We ran DFT (r2SCAN) on a neutral vacancy on the Cu sublattice in tetragonal Rh3Cu (space group I4/mmm, #139) (32-site supercell) and found that its mean outward displacement of first-shell atoms from the defect site is -0.029 Å and its largest displacement of a host atom is 0.030 Å. When tetragonal Ti8Co5Ir3 (space group I4/mmm, #139) is calculated with HSE12, the net magnetization is 0.5 μB per atom. When orthorhombic CaPtAl4 (space group Cmcm, #63) is calculated with DFT-PBEsol, the θ_D^el is 381.3 K. We ran hybrid DFT (HSE06) on a neutral vacancy on the P sublattice (next to 1 Hf and 8 Ti) in tetragonal HfTi3P2 (space group I4mm, #107) (30 atoms per supercell, pure elements as reference) (remark: doubtful: it includes the strain energy of another functional's geometry) and found that its E_form is 5.3 eV. When orthorhombic Cd2GaNO2 (space group Cmc21, #36) is calculated with SevenNet-l3i5 (machine-learned potential), the incompressibility is 117 GPa. When neutral antisite Ga on the Sn sublattice in tetragonal CuGaSnSe4 (space group I-4, #82) (35 atoms per supercell, pure elements as reference) is calculated with r2SCAN+SOC (remark: doubtful: it includes the strain energy of another functional's geometry), the E_form is -0.3 eV. When a neutral vacancy on the N sublattice (site 1 of 2) in trigonal Ta2N (ditantalum nitride) (space group P-31m, #162) (27-site supercell) is calculated with DFT-PBEsol, the near-Fermi-level density of states (DOS, window half-width ≈ 0.4 eV) is 0.465 states/eV per atom. We ran DFT-PBEsol on a neutral Ga vacancy in AgGaAl5 (space group P4/mmm) (28-atom cell, from the pure elements) (remark: doubtful) and found that its E_form is 0.9 eV. When a neutral vacancy on the Mg sublattice (site 2 of 3) in monoclinic SrMg6In6 (space group C2/m, #12) (26 atoms per supercell, pure elements as reference) is calculated with r2SCAN+rVV10 (remark: doubtful), the E_form is 0.7 eV. When Ge substituting for As (site 1 of 4) in CdAl4As4Se (space group R3m) (1 in 16) is calculated with DFT (r2SCAN) (remark: doubtful: the moment doesn't fit the electron count, so bands are partly filled on this k-mesh), the total magnetic moment per cell is 0.778 Bohr magnetons and the highest spin moment of any atom is 0.195 Bohr magnetons. We ran r2SCAN+rVV10 on a Mn substitutional on vanadium (site 1 of 3) in rhombohedral V3Cr4 (space group R3m, #160) (on 1 of 12 sublattice sites) and found that its near-Fermi-level density of states (DOS, window half-width ≈ 0.4 eV) is 0.705 states/eV per atom. When hexagonal Na3Ba3SbBi2 (space group P-62m, #189) is calculated with MACE-MPA-0 (machine-learned potential), the V/N is 37 Å^3/atom. When orthorhombic Mg3Hf2ZrNi3 (space group Amm2, #38) is calculated with hybrid DFT (HSE06), the formation energy per atom is -0.2 eV/atom. When monoclinic Zr4Ni8AlGaSb2 (space group C2/m, #12) is calculated with DFT-PBEsol, the near-Fermi-level density of states (DOS, window half-width ≈ 0.4 eV) is 0.559 states/eV per atom, the Hill-averaged shear modulus G_H is 73.33 GPa, the polycrystalline Young's modulus (Hill) is 191.6 GPa, the highest Gamma-point phonon wavenumber of the calculated cell is 342.4 cm^-1, the formation energy referenced to the P-3m1 phases of Zr2Ni4GaSb and Zr2Ni4AlSb is -0.235 meV atom⁻¹ and the Voigt-Reuss-Hill Poisson ratio ν_VRH is 0.306. We ran DFT-PBEsol on monoclinic Rb3Tl3Cl2Br4 (space group Cm, #8) and found that its transverse wave speed c_T in a polycrystalline solid is 1.235 km s⁻¹ and its θ_D^el is 124.7 K. When an orthorhombic TlO4Br(001) slab (space group Pnma, #62) (3.8 Å thick film) is calculated with DFT (r2SCAN), the electron affinity (EA) is 3.7 eV. We ran HSEsol on a triclinic Ni2SeTe2(010) slab (space group P-1, #2) (10.6 Å thick film) (remark: doubtful: it includes the strain energy of another functional's geometry) and found that its surface energy per unit area is 0.7 J/m². When the (10-11) surface of AlB2-type MgB2 (space group P6/mmm) (8.5 Å film) is calculated with DFT (LDA), the near-Fermi-level density of states (DOS, window half-width ≈ 0.2 eV) is 0.262 states/eV per atom. When an Al substitutional on Sn (site 1 of 3) in orthorhombic Ba2Ir3AgSn4 (space group C222, #21) (on 1 of 12 sublattice sites) is calculated with OFR2 (remark: doubtful: it includes the strain energy of another functional's geometry), the substitution energy E_sub is -0.1 eV. When trigonal Au3In4Sb2 (space group P3m1, #156) is calculated with DFT-PBEsol, the near-Fermi-level density of states (DOS, window half-width ≈ 0.4 eV) is 0.350 states/eV per atom. When a Rh substitutional on Pd (4-fold site) in trigonal Pd2Si (palladium silicide) (space group P31m, #157) (on 1 of 18 sublattice sites) is calculated with DFT (r2SCAN), the near-Fermi-level density of states (DOS, window half-width ≈ 0.4 eV) is 0.256 states/eV per atom. We ran hybrid DFT (HSE06) on a hexagonal MgZr6Bi2(10-10) slab (space group P-62m, #189) (13.5 Å thick film) and found that its near-Fermi-level density of states (DOS, window half-width ≈ 0.2 eV) is 0.664 states/eV per atom. In experiments on bulk NbPtGe (Pnma), the band gap is 0 eV (metallic, no gap). When an orthorhombic NbPtGe(010) slab (space group Pnma, #62) (9.8 Å thick film) is calculated with DFT-PBEsol, the theoretical band gap is 0.0 eV. When tetragonal Fe3CoPt4 (space group P4/mmm, #123) is calculated with PET-OMat-S (machine-learned potential), the V/N is 14 Å^3/atom. When a Lu substitutional on Hf in monoclinic HfTiTe4 (space group P2/m, #10) (on 1 of 4 sublattice sites) is calculated with r2SCAN+rVV10, the near-Fermi-level density of states (DOS, window half-width ≈ 0.4 eV) is 0.280 states/eV per atom. We ran HISS on a S substitutional on O (next to 1 Ge) in melilite-type Ba2MgGe2O7 (on 1 of 14 sublattice sites) and found that its theoretical maximum bandgap in the neighbourhood of the Fermi energy is 5.287 eV and its theoretical energy separation between the highest filled and lowest empty states is 5.287 eV. When Rb2Na2Cd2Te3Se (space group Pm) is calculated with hybrid DFT (HSE06), the theoretical band gap is 2.3 eV. When a monoclinic Ni3Si4(001) slab (space group C2/m, #12) (4.5 Å thick film) is calculated with DFT (r2SCAN), the E_vac − E_F is 4.6 eV. When an orthorhombic Ag2GeTe3(010) slab (space group Cmc21, #36) (11.4 Å thick film) is calculated with hybrid DFT (HSE06), the electron affinity (EA) is 4.4 eV. We ran DFT (r2SCAN) on a monoclinic CsTaSBr4(100) slab (space group C2, #5) (5.6 Å thick film) and found that its valence band maximum below the vacuum level is 6.9 eV. When an orthorhombic AgCu5(110) slab (space group Amm2, #38) (6.7 Å thick film) is calculated with DFT (r2SCAN), the surface energy per unit area is 1.5 J/m². We ran DFT-PBEsol on Cu2Sn2P3Sb (space group C2) and found that its near-Fermi-level density of states (DOS, window half-width ≈ 0.4 eV) is 0.403 states/eV per atom.